{"compound": "GaAlBP3", "space_group": "P3m1, No. 156", "method": "HSE06@PBE", "calculated E_gap [eV]": 1.43}
{"compound": "calcium oxide (CaO)", "method": "r2SCAN", "volume [Å3/atom]": 13.9, "measured": "volume 13.97 Å³/atom (293 K, diffraction)"}
{"compound": "TaPt3", "space_group": "Pm-3m, No. 221", "method": "MACE-MPA-0 (machine-learned potential)", "B0 [GPa]": 243}
{"compound": "silver(II) oxide (AgO)", "space_group": "P4_2/mmc, No. 131", "system": "-0.8% equibiaxial strain in (001)", "method": "PBEsol", "volume [Å3/atom]": 14.1, "measured": "unstrained AgO (C2/c): volume 13.33 Å³/atom (diffraction)"}
{"compound": "PtPdNi2", "space_group": "I4/mmm", "method": "EAM (force field)", "remark": "without LO-TO splitting", "top zone-centre optical mode [1/cm]": 258}
{"compound": "Li3Ag3Cl5Br", "space_group": "P3m1, No. 156", "method": "PBEsol", "calculated E_gap [eV]": 1.41}
{"compound": "SnReTe4", "space_group": "P3m1, No. 156", "method": "rev-vdW-DF2", "near-Fermi-level density of states (DOS, window half-width ≈ 0.2 eV) [states/eV per atom]": 0.878}
{"compound": "MnTiO2Br2", "space_group": "Pmm2, No. 25", "system": "uniaxial [100] strain of -1%", "method": "LDA", "volume [Å3/atom]": 17.5}
{"compound": "In5GaBi6", "space_group": "P-4m2, No. 115", "system": "-0.75% equibiaxial strain in (100)", "method": "PET-OMAD-S (machine-learned potential)", "strain energy [meV atom⁻¹]": 0.396, "half-trace of the in-plane stress tensor (compression negative) [GPa]": -0.270}
{"compound": "β-lithium aluminide", "system": "+1.5% equibiaxial strain in (001)", "method": "r2SCAN", "near-Fermi-level density of states (DOS, window half-width ≈ 0.2 eV) [states/eV per atom]": 0.136, "strain energy [meV atom⁻¹]": 1.459, "half-trace of the in-plane stress tensor (compression negative) [GPa]": 1.084}
{"compound": "CdSc2Se4", "system": "2D sheet, keeping the MgSc2Se4 lattice", "method": "HSE06", "calculated E_gap [eV]": 1.98}
{"compound": "TiTaAl6", "space_group": "Cmmm, No. 65", "system": "-3% equibiaxial strain in (001)", "method": "PBE", "near-Fermi-level density of states (DOS, window half-width ≈ 0.2 eV) [states/eV per atom]": 0.293}
{"compound": "GdCo3B2", "space_group": "P6/mmm, No. 191", "system": "[0001] axis strained by +3%, remaining dimensions unchanged", "method": "r2SCAN", "net magnetization [μ_B/atom]": 1.29, "measured": "unstrained GdCo3B2 (P6/mmm): saturation moment per atom 1.09 μB (magnetization at 4.2 K up to 7 T)"}
{"compound": "lead metasilicate (PbSiO3)", "space_group": "Pm-3m, No. 221", "system": "(111) biaxial strain, ε∥ = +1.6%, ε⊥ = 0", "method": "GLLB-SC", "calculated E_gap [eV]": 2.85}
{"compound": "GaYN2", "space_group": "P-6m2, No. 187", "method": "PET-OMat-S (machine-learned potential)", "G_Hill [GPa]": 44.33, "VRH Young's modulus [GPa]": 119.2, "c11 [GPa]": 171.2, "c12 [GPa]": 136.8, "c13 [GPa]": 76.83, "c33 [GPa]": 222.3}
{"compound": "titanium monosilicide (TiSi)", "space_group": "Cmmm, No. 65", "system": "+3% equibiaxial strain in (001)", "method": "PET-OMAD-S (machine-learned potential)", "remark": "without LO-TO splitting", "top zone-centre optical mode [1/cm]": 359}
{"compound": "Rb2Ca2Cl5Br", "space_group": "Cmmm, No. 65", "method": "PBE0@PBE", "calculated minimum direct band gap [eV]": 6.750}
{"compound": "GaBBi2", "space_group": "P3m1, No. 156", "system": "+1.6% equibiaxial strain in (0001)", "method": "PBE", "volume [Å3/atom]": 27.6}
{"compound": "cubic rubidium sulfide", "method": "GW (G0W0 from LDA)", "calculated E_gap [eV]": 3.51}
{"compound": "VNbO4", "space_group": "I4_1md, No. 109", "method": "PET-OMat-S (machine-learned potential)", "c44 [GPa]": 61.40, "Voigt-Reuss-Hill Poisson ratio ν_VRH": 0.325, "polycrystalline longitudinal sound velocity [km s⁻¹]": 7.746, "S-wave velocity of the polycrystalline material [km s⁻¹]": 3.945, "ΘD (elastic) [K]": 580.6}
{"compound": "Ba3ZrSn2O9", "space_group": "Cmmm, No. 65", "method": "r2SCAN", "remark": "doubtful", "direction-averaged hole mass mh (harmonic mean) [m_0]": 1.169}
{"compound": "La2CdGa", "space_group": "Amm2, No. 38", "method": "PET-OMAD-S (machine-learned potential)", "remark": "doubtful: it relaxed to a cell whose proportions differ from the given one's by over 8%", "heat of formation [eV/atom]": -0.43}
{"compound": "TlAlNP", "space_group": "R3m, No. 160", "method": "LDA", "near-Fermi-level density of states (DOS, window half-width ≈ 0.2 eV) [states/eV per atom]": 0.374, "average electron speed at the Fermi level [10⁵ m/s]": 5.845}
{"compound": "manganese(II) fluoride (MnF2)", "space_group": "P4_2/mnm, No. 136", "system": "keeping the NiF2 lattice", "method": "HSE06", "calculated E_gap [eV]": 4.75, "measured": "unstrained MnF2 (rutile, P42/mnm): band gap 9.0 eV"}
{"compound": "GaAl3N4", "space_group": "Cm, No. 8", "method": "r2SCAN", "electron effective mass [m_0]": 0.28}
{"compound": "hafnium disulfide (HfS2)", "system": "2D sheet, both in-plane lattice constants changed by +1.5%", "method": "PET-OMat-S (machine-learned potential)", "wavenumber of the lowest-lying optical phonon at the Brillouin zone centre (negative if imaginary) [1/cm]": 118.2}
{"compound": "ZrSiO4", "space_group": "P2", "method": "SevenNet-0+D3(BJ) (machine-learned potential)", "volume [Å3/atom]": 17.0, "measured": "ZrSiO4 (I41/amd): volume 10.91 Å³/atom (diffraction)"}
{"compound": "silver bromide (AgBr)", "system": "2D sheet, keeping the AgI lattice", "method": "PBEsol", "E_vac − E_VBM [eV]": 6.29}
{"compound": "Mg3ZnO4", "space_group": "P4/mmm, No. 123", "system": "uniaxial [001] strain of -4.5%", "method": "GW (G0W0 from PBE)", "calculated minimum direct band gap [eV]": 6.404}
{"compound": "Sn5O6", "space_group": "P2_1/c, No. 14", "system": "[001] axis strained by +3.6%, remaining dimensions unchanged", "method": "rev-vdW-DF2", "average nearest-neighbor distance [angstrom]": 2.103, "shortest bond length from O to its first coordination sphere [angstrom]": 2.087, "longest O–neighbour distance in the first coordination sphere [angstrom]": 2.157}
{"compound": "Al3PAsSb", "space_group": "P3m1", "method": "LDA", "volume [Å3/atom]": 23.4}
{"compound": "Mn2Sb", "space_group": "P4/nmm", "method": "PET-OMat-S (machine-learned potential)", "remark": "not the ground state", "volume [Å3/atom]": 16.8, "measured": "volume 18.17 Å³/atom (diffraction)"}